cubic MgO2; hybrid DFT (HSE06); computed smallest direct gap 6.689 eV [experiment: MgO2 (Pa-3): optical gap = 4.41 eV (nanostructure, UV-Vis absorption)]
Zn2HfO4 in Imma; DFT-PBEsol; computed smallest direct gap 2.542 eV
YHgNS in R-3m; B3LYP; computed smallest direct gap 1.114 eV
CaMgSe2 in Cmcm, on the lattice of CaMgS2; DFT-PBEsol; computed smallest direct gap 2.149 eV